First-principles data

We ran PET-OMat-S (machine-learned potential) on CaBe2Ge2-type YIr<sub>2</sub>Si<sub>2</sub> (+1.2% uniaxial strain parallel to [001]) and found that its volume is 16.9 A^3/atom. When unstrained YIr2Si2 (P4/nmm) is measured, the volume is 16.12 Å³/atom (293 K, diffraction).
When the barium lead hafnium oxide BaPbHf<sub>2</sub>O<sub>6</sub> [Fm-3m] is calculated with DFT-HSE06, the volume is 14.3 A^3/atom.
When intermetallic Hf<sub>3</sub>Cr<sub>2</sub>In<sub>3</sub> [Immm] is calculated with DFT-r2SCAN (remark: not the ground state), the volume is 19.8 A^3/atom.
We ran DFT-PBEsol on Mn3Co5 [Pmm2] and found that its volume is 10.0 A^3/atom.
We ran PET-OMat-S+D3(BJ) (machine-learned potential) on CSe<sub>2</sub> [Pbcn] and found that its volume is 29.1 A^3/atom.
We ran DFT-r2SCAN on intermetallic TaPd [P4/nmm] and found that its volume is 16.4 A^3/atom.
We ran PET-MAD-S 1.6 (machine-learned potential) on intermetallic BaAu [Pnma] (+1.5% uniaxial strain parallel to [010]) and found that its volume is 33.3 A^3/atom. As measured, unstrained BaAu (Pnma) has a volume of 32.83 Å³/atom (diffraction).
We ran DFT (LDA) on intermetallic Co<sub>2</sub>Al<sub>3</sub> [I4/mmm] (pressure: 1.5 GPa) and found that its volume is 11.6 A^3/atom.